Calculated properties

| crystal | space group | system | functional | remark | average volume per atom [Å^3/atom] | measured |
|---|---|---|---|---|---|---|
| magnesiochromite (magnesium chromite) | - | uniaxial [111] strain of -2.4% | rigid-ion Morse (force field) | not the ground state | 10.4 | unstrained MgCr2O4 (Fd-3m): volume 10.33 Å³/atom (diffraction) |
| La3Si2N3O4 | Immm | - | vdW-DF-cx | - | 11.8 | - |
| cesium lead cadmium chloride (Cs2PbCdCl6) | P4/mmm | (001) in-plane biaxial strain of +1% | DFT (PBEsol) | - | 32.5 | - |
| In2Ga3P5 | R3m | at 6 GPa | GFN1-xTB (tight binding) | - | 22.1 | - |
| WNbP2Br2 | P-6m2 | (0001) in-plane biaxial strain of +1.6% | DFT-LDA | - | 18.6 | - |
| orthorhombic zinc silicon nitride | - | uniaxial [010] strain of -2% | DFT (PBEsol) | - | 10.2 | - |
| TaMoS2Se2 | P3m1 | - | PBE+D3(BJ) | - | 19.3 | - |
| wurtzite AlN | P63mc | +1% uniaxial strain along [11-20] | DFT (PBE) | - | 10.7 | unstrained AlN (P63mc): volume 10.43 Å³/atom (diffraction) |
| In2B2N3P | Cm | - | MACE-MPA-0 (machine-learned potential) | doubtful: it relaxed to a cell whose proportions differ from the given one's by over 8% | 12.2 | - |
| ordered ZnSn0.5Ge0.5O3 | R3 | - | DFT (PBE) | - | 10.8 | - |
| In4GaBSb6 | Cm | - | PET-OMAD-S (machine-learned potential) | - | 30.3 | - |
| Sc2GeSiO7 | Cm | - | DFT (r2SCAN) | - | 12.0 | - |
| MgCdZn2O4 | Amm2 | -1% uniaxial strain along [100] | MACE-MPA-0 (machine-learned potential) | - | 14.0 | - |
| Bi4O4Cl3Br | Amm2 | -1.5% biaxial strain in the (001) plane | SevenNet-0+D3(BJ) (machine-learned potential) | - | 19.0 | - |
| Se5Te | C2 | -1.5% biaxial strain in the (010) plane | PBE+D3(BJ) | - | 25.2 | - |
| lithium gold sulfide (LiAuS) | Fddd | - | DFT (PBE) | - | 19.4 | volume 18.69 Å³/atom (153 K, diffraction) |